When TiS2 (titanium sulfide) in P-3m1 (biaxially strained by +1% in the (0001) plane) is calculated with PBE+D3(BJ), the lattice constant a is 3.391 Å, the lattice constant c is 5.490 Å, the density is 3.403 g/cm³, the mean distance to the nearest neighbour is 2.416 Å, the shortest distance from S to its first shell of neighbours is 2.416 Å and the longest distance from S to its first shell of neighbours is 2.416 Å. In the lab, unstrained TiS2 (P-3m1) shows a density of 3.22 g/cm³ (approximate). In the lab, unstrained TiS2 (hexagonal, P-3m1) shows a = 3.408, c = 5.7 Å. When α-Ta2C (biaxially strained by -1.5% in the (0001) plane) is calculated with DFT (PBEsol), the lattice constant a is 3.051 Å, the lattice constant c is 4.967 Å, the density is 15.51 g/cm³, the mean distance to the nearest neighbour is 2.166 Å, the shortest distance from Ta to its first shell of neighbours is 2.166 Å and the longest distance from Ta to its first shell of neighbours is 2.166 Å. Measurements on unstrained Ta2C (P-3m1) find a = 3.103, c = 4.938 Å (experimental value quoted from Bowman) and a density of 15.1 g/cm³ (298 K). When SnGeBi2Te5 in R3m (biaxially strained by -0.5% in the (0001) plane) is calculated with rev-vdW-DF2, the lattice constant a is 4.330 Å, the lattice constant c is 54.68 Å, the density is 6.998 g/cm³, the mean distance to the nearest neighbour is 3.025 Å, the shortest distance from Ge to its first shell of neighbours is 2.871 Å and the longest distance from Ge to its first shell of neighbours is 3.244 Å. When Ti3VO8 (titanium vanadium oxide) in Cm (biaxially strained by -2% in the (001) plane) is calculated with r2SCAN meta-GGA, the lattice constant a is 11.96 Å, the lattice constant b is 3.666 Å, the lattice constant c is 6.617 Å, the density is 3.852 g/cm³, the mean distance to the nearest neighbour is 1.824 Å and the shortest distance from V to its first shell of neighbours is 1.668 Å. We ran PBE+D3(BJ) on TaScSb2Cl2 in P2/m and found that its lattice constant a is 6.499 Å, its lattice constant b is 3.140 Å, its lattice constant c is 6.782 Å, its density is 6.509 g/cm³, its mean distance to the nearest neighbour is 2.635 Å and its β of the conventional cell is 95.14 °. When GaAl3O6 (gallium aluminum oxide) in R3 (biaxially strained by -0.75% in the (0001) plane) is calculated with DFT-LDA, the lattice constant a is 4.749 Å, the lattice constant c is 13.05 Å, the density is 4.822 g/cm³, the mean distance to the nearest neighbour is 1.847 Å, the shortest distance from Al to its first shell of neighbours is 1.842 Å and the longest distance from Al to its first shell of neighbours is 1.959 Å. When TaNbO5 (tantalum niobium oxide) in I4mm is calculated with DFT (PBEsol), the lattice constant a is 5.239 Å, the lattice constant c is 9.597 Å, the density is 4.462 g/cm³ and the mean distance to the nearest neighbour is 1.903 Å. When W2MoN3 (tungsten molybdenum nitride) in P3m1 (biaxially strained by +2% in the (0001) plane) is calculated with DFT (PBE), the lattice constant a is 2.989 Å, the lattice constant c is 18.90 Å, the density is 11.49 g/cm³, the mean distance to the nearest neighbour is 1.988 Å, the shortest distance from Mo to its first shell of neighbours is 1.976 Å and the longest distance from Mo to its first shell of neighbours is 2.065 Å. We ran DFT (PBEsol) on Cu2ZnHfSe4 (copper zinc hafnium selenide) in I-4 ([001] axis strained uniaxially by +2%) and found that its lattice constant a is 5.575 Å, its lattice constant c is 11.57 Å, its density is 6.345 g/cm³, its mean distance to the nearest neighbour is 2.424 Å, its shortest distance from Se to its first shell of neighbours is 2.401 Å and its longest distance from Se to its first shell of neighbours is 2.526 Å. When GeSi5C5Sn in R3 is calculated with DFT (PBE), the lattice constant a is 5.728 Å, the lattice constant c is 16.31 Å, the density is 4.210 g/cm³, the mean distance to the nearest neighbour is 1.959 Å, the shortest distance from Sn to its first shell of neighbours is 2.219 Å and the longest distance from Sn to its first shell of neighbours is 2.258 Å. When WMoTe4 (tungsten molybdenum telluride) in P-6m2 (biaxially strained by +4.5% in the (0001) plane) is calculated with rev-vdW-DF2, the lattice constant a is 3.694 Å, the lattice constant c is 13.78 Å, the density is 8.059 g/cm³, the mean distance to the nearest neighbour is 2.766 Å, the shortest distance from W to its first shell of neighbours is 2.768 Å and the longest distance from W to its first shell of neighbours is 2.768 Å. When VFeP8 (vanadium iron phosphide) in C2/c is calculated with DFT (PBE), the lattice constant a is 5.190 Å, the lattice constant b is 10.79 Å, the lattice constant c is 11.07 Å and the β of the conventional cell is 94.80 °. When GeSi15 in Amm2 (biaxially strained by +1% in the (010) plane) is calculated with r2SCAN meta-GGA, the lattice constant a is 7.794 Å, the lattice constant b is 7.677 Å, the lattice constant c is 11.00 Å, the density is 2.491 g/cm³, the mean distance to the nearest neighbour is 2.363 Å and the shortest distance from Ge to its first shell of neighbours is 2.399 Å. When SnGeSi2O8 in Immm is calculated with DFT (PBEsol), the lattice constant a is 5.751 Å, the lattice constant b is 6.153 Å, the lattice constant c is 6.313 Å, the density is 5.583 g/cm³, the mean distance to the nearest neighbour is 1.826 Å and the shortest distance from O to its first shell of neighbours is 1.785 Å. We ran DFT (PBEsol) on NaLuS2 in R-3m and found that its lattice constant a is 3.852 Å, its lattice constant c is 19.76 Å, its density is 5.142 g/cm³ and its mean distance to the nearest neighbour is 2.720 Å. As measured, it has a = 3.887, c = 19.706 Å (293 K, diffraction). When InGaSe2 (indium gallium selenide) in I222 is calculated with DFT (PBEsol), the lattice constant a is 6.478 Å, the lattice constant b is 7.738 Å, the lattice constant c is 7.798 Å, the density is 5.821 g/cm³, the mean distance to the nearest neighbour is 2.659 Å and the shortest distance from Ga to its first shell of neighbours is 2.443 Å. When CdSrOS in R3m (under 4 GPa) is calculated with DFT (PBE), the lattice constant a is 3.819 Å, the lattice constant c is 17.85 Å, the density is 5.482 g/cm³, the mean distance to the nearest neighbour is 2.530 Å and the mean distance from the Cd site to its 6 nearest neighbours is 2.617 Å. We ran rVV10 on FeTaSe4 (iron tantalum selenide) in P-6m2 (spin-polarized, FM) and found that its lattice constant a is 3.448 Å, its lattice constant c is 12.46 Å, its density is 7.157 g/cm³ and its mean distance to the nearest neighbour is 2.542 Å. When B1 MgO (biaxially strained by +1.2% in the (111) plane) is calculated with DFT (PBE), the lattice constant a is 4.275 Å, the density is 3.426 g/cm³, the mean distance to the nearest neighbour is 2.138 Å, the shortest distance from Mg to its first shell of neighbours is 2.138 Å, the longest distance from Mg to its first shell of neighbours is 2.138 Å and the strain normal to the (111) plane is -0.398 %. Measurements on unstrained MgO (periclase, Fm-3m) find a density of 3.6 g/cm³ (specific gravity). Measurements on unstrained MgO (rock salt, Fm-3m) find a = 4.2 Å (powder XRD). When rhombohedral perovskite AlLaO3 (biaxially strained by +1% in the (0001) plane) is calculated with DFT-LDA, the lattice constant a is 5.362 Å, the lattice constant c is 12.89 Å, the density is 6.640 g/cm³, the mean distance to the nearest neighbour is 2.012 Å, the shortest distance from O to its first shell of neighbours is 1.894 Å and the longest distance from O to its first shell of neighbours is 1.894 Å. In the lab, unstrained AlLaO3 (pseudocubic perovskite, R-3c) shows a density of 6.51 g/cm³ (single crystal, 298 K). In the lab, unstrained AlLaO3 (pseudocubic, R-3c) shows a = 3.792 Å (298 K, pseudocubic cell). When MnFeAs (manganese iron arsenide) in P-62m (biaxially strained by +2% in the (0001) plane) is calculated with DFT (PBEsol), the lattice constant a is 6.329 Å, the lattice constant c is 3.256 Å, the density is 8.189 g/cm³, the mean distance to the nearest neighbour is 2.400 Å, the shortest distance from As to its first shell of neighbours is 2.321 Å and the longest distance from As to its first shell of neighbours is 2.530 Å. In experiments on unstrained MnFeAs (P-62m), a = 6.263, c = 3.544 Å (diffraction). When Ge in P43212 is calculated with DFT (PBE), the lattice constant a is 6.025 Å, the lattice constant c is 7.124 Å, the density is 5.596 g/cm³, the mean distance to the nearest neighbour is 2.521 Å and the shortest distance from Ge to another atom is 2.521 Å. When Ge (P43212) is measured, a = 5.93, c = 6.98 Å (γ, tP12, metastable, decompressed from β-Ge) and the density is 5880 kg/m³ (γ, tP12, metastable, decompressed from high pressure). We ran DFT (PBE) on 4H-SiC ([0001] axis strained uniaxially by +2%) and found that its lattice constant a is 3.089 Å, its lattice constant c is 10.33 Å, its density is 3.119 g/cm³, its mean distance to the nearest neighbour is 1.899 Å, its shortest distance from C to its first shell of neighbours is 1.898 Å and its longest distance from C to its first shell of neighbours is 1.934 Å. Experimentally, unstrained SiC (4H, P63mc) has a = 3.079, c = 10.073 Å and a density of 3.22 g/cm³ (298 K, from lattice parameters). We ran DFT (PBE) on IrCoGeSi in P21 (+1.5% biaxial strain in the (001) plane) and found that its lattice constant a is 4.778 Å, its lattice constant b is 4.727 Å, its lattice constant c is 4.679 Å, its density is 11.06 g/cm³, its mean distance to the nearest neighbour is 2.410 Å and its shortest distance from Si to its first shell of neighbours is 2.414 Å. We ran r2SCAN meta-GGA on simple cubic Bi and found that its lattice constant a is 3.255 Å, its density is 10.07 g/cm³ and its mean distance to the nearest neighbour is 3.255 Å. As measured, Bi (trigonal, R-3m) has a density of 9.75 g/cm³ (298 K). When CsPbI2Br in P4/mmm (at 2 GPa) is calculated with DFT (PBEsol), the lattice constant a is 6.093 Å, the lattice constant c is 5.678 Å, the density is 5.307 g/cm³, the mean distance to the nearest neighbour is 3.187 Å, the shortest distance from Pb to its first shell of neighbours is 2.839 Å and the longest distance from Pb to its first shell of neighbours is 3.047 Å. We ran r2SCAN+D3(BJ) on δ-GaSe in P63mc (-0.5% uniaxial strain along [11-20]) and found that its lattice constant a is 3.753 Å, its lattice constant c is 32.10 Å, its density is 5.059 g/cm³, its mean distance to the nearest neighbour is 2.442 Å, its shortest distance from Se to its first shell of neighbours is 2.453 Å and its longest distance from Se to its first shell of neighbours is 2.457 Å. In the lab, unstrained GaSe (4-layer polytype, P63mc) shows a = 3.755, c = 31.99 Å (crystal structure determination). In the lab, unstrained GaSe (hexagonal, P63/mmc) shows a density of 5.03 g/cm³. We ran DFT (PBEsol) on Ag4Cs2Cl4IBr in Pm ([001] axis strained uniaxially by -1.6%) and found that its lattice constant a is 7.784 Å, its lattice constant b is 5.761 Å, its lattice constant c is 8.676 Å, its density is 4.699 g/cm³, its mean distance to the nearest neighbour is 2.741 Å and its shortest distance from Ag to its first shell of neighbours is 2.551 Å. When Li2CrF6 in P42/mnm (+1% uniaxial strain along [001]) is calculated with DFT (PBEsol), the lattice constant a is 4.562 Å, the lattice constant c is 8.914 Å, the density is 3.220 g/cm³, the mean distance to the nearest neighbour is 1.863 Å, the shortest distance from Cr to its first shell of neighbours is 1.816 Å and the longest distance from Cr to its first shell of neighbours is 1.839 Å. When Mg3Pb5S7Se in R3m (-0.8% biaxial strain in the (0001) plane) is calculated with r2SCAN meta-GGA, the lattice constant a is 3.980 Å, the lattice constant c is 81.43 Å, the density is 6.300 g/cm³, the mean distance to the nearest neighbour is 2.824 Å, the shortest distance from Mg to its first shell of neighbours is 2.662 Å and the longest distance from Mg to its first shell of neighbours is 2.756 Å. We ran DFT (PBE) on the Mn-Rh-Cd compound MnRhCd2 in Fm-3m (under 3 GPa) and found that its lattice constant a is 6.445 Å, its density is 9.496 g/cm³ and its mean distance to the nearest neighbour is 2.791 Å. We ran DFT (PBE) on CuAl2SiO6 in P-6m2 (at 3 GPa) and found that its lattice constant a is 3.050 Å, its lattice constant c is 12.76 Å, its density is 3.904 g/cm³, its mean distance to the nearest neighbour is 1.781 Å and its mean distance from the Cu site to its 3 nearest neighbours is 1.761 Å.